Calculations on Al<sub>6</sub>AsSb<sub>5</sub> (space group No. 8) with DFT-r2SCAN yield a unit-cell edge length a of 18.75 Å, a b of 4.314 Å and a c-axis length of 8.623 Å.

Calculations on LuSb5TeO12 (space group P1, triclinic) with r2SCAN+D3(BJ) yield an average volume per atom of 14.5 Å³/atom.

With PET-OMAD-S (machine-learned potential), we obtain for Ag<sub>4</sub>Mg<sub>2</sub>Sr (space group No. 139) (remark: without LO-TO splitting) a highest-frequency Γ mode without LO–TO splitting of 351 cm^-1.

Calculations on SnAgYTe<sub>3</sub> (space group No. 11) with DFT-r2SCAN yield an average volume per atom of 30.7 Å³/atom.

With DFT-PBEsol, we obtain for the Ag<sub>2</sub>GeS<sub>3</sub> (100) surface (space group No. 44) (3.8 Å film) a calculated direct gap E<sub>g</sub>,dir of 1.521 eV. In experiments on bulk Ag2GeS3 (Cmc21), the smallest direct gap is 2.13 eV (powder, UV-vis diffuse reflectance).

Calculations on PdPt<sub>5</sub>S<sub>12</sub> (space group No. 12) with r2SCAN+D3(BJ) yield a ΔE<sub>f</sub> of -0.47 eV per atom.

With WC, we obtain for a (10-11) film of SiO2 (about 14 Å thick) an IP of 6.68 eV.

Calculations on Au<sub>Ag</sub> in In<sub>2</sub>AgSc<sub>3</sub> (space group No. 164) (1 in 6) with DFT-r2SCAN yield a substitution energy of -0.98 eV.

Calculations on a 2D sheet of ordered InSe<sub>0.75</sub>S<sub>0.25</sub> (space group No. 6) (1 layer) with rVV10 (remark: doubtful) yield an electron affinity χ of 4.85 eV.

With rev-vdW-DF2, we obtain for a (11-20) film of TiSe (about 8 Å thick) an average DOS within approximately ±0.2 eV of the Fermi level of 0.815 states/eV per atom.

With DFT-r2SCAN, we obtain for Pt<sub>Ni</sub> (12-fold site) in ordered Ni<sub>2</sub>Ge<sub>0.5</sub>Si<sub>0.5</sub> (space group No. 99) (1 in 16) a unit-cell edge length a of 3.489 Å, a c-axis length of 5.920 Å, an avg. dopant–NN distance (12 neighbors) of 2.582 Å and a change in cell volume per atom of 2.878 %.

Calculations on the PtTi<sub>2</sub> (100) surface (space group No. 139) (9.4 Å film) with MS-PBEl (remark: doubtful: it includes the strain energy of another functional's geometry) yield a γ<sub>surf</sub> of 2.36 J m-2.

Calculations on the (100) surface of Au8Ga3Sn2 (space group C2/m) (6.7 Å film) with DFT-PBEsol yield an electron work function of 4.57 eV.

With DFT (LDA), we obtain for the Zn<sub>2</sub>PdHf (110) surface (space group No. 216) (8.9 Å film) an electron work function of 4.58 eV.

Calculations on GaNi<sub>3</sub>LaB (space group No. 162) with DFT-PBEsol yield an average DOS within approximately ±0.4 eV of the Fermi level of 0.647 states/eV per atom.

With OFR2, we obtain for neutral v<sub>Nb</sub> in Mn<sub>2</sub>Nb (space group No. 194) (36-atom cell) an average DOS within approximately ±0.4 eV of the Fermi level of 1.323 states/eV per atom.

With MS-B86bl, we obtain for neutral Au<sub>Ag</sub> in AgAu<sub>5</sub>Sb (space group No. 123) (28-atom cell, from the pure elements) (remark: doubtful: it includes the strain energy of another functional's geometry) a ΔE<sub>f</sub> of 0.16 eV.

Calculations on Au<sub>3</sub>Co<sub>2</sub>Hf<sub>3</sub> (space group No. 189) with TM yield an average DOS within approximately ±0.4 eV of the Fermi level of 0.650 states/eV per atom.

Calculations on InAlLa<sub>4</sub>O (space group No. 107) with r2SCAN+D3(BJ) yield an average volume per atom of 29.3 Å³/atom.

With DFT-PBEsol, we obtain for Mn<sub>Rh</sub> (12-fold site) in Ga<sub>4</sub>CuRh<sub>3</sub> (space group No. 12) (1 in 12) a substitution energy of 1.28 eV.

With DFT-PBEsol, we obtain for SnHg<sub>2</sub>SiAs<sub>4</sub> (space group No. 82) a ΔE<sub>f</sub> of 0.00 eV per atom.

With DFT-HSE06, we obtain for Al<sub>Co</sub> in Pd<sub>3</sub>CoSi<sub>4</sub> (space group No. 6) (1 in 4) (remark: doubtful: it includes the strain energy of another functional's geometry) a substitution energy of 1.54 eV.

Calculations on neutral v<sub>Se</sub> (site 1 of 4) in MoW<sub>2</sub>TaSe<sub>8</sub> (space group No. 187) (36-atom cell, from the pure elements) with PET-MAD-S 1.6 (machine-learned potential) (remark: doubtful: it includes the strain energy of another functional's geometry) yield a ΔE<sub>f</sub> of 2.83 eV.

With PET-OMAD-S (machine-learned potential), we obtain for Sn6GaGe8C3 (space group Cm) (close pair) an E(pair) − E(isolated defects) of 0.170 eV.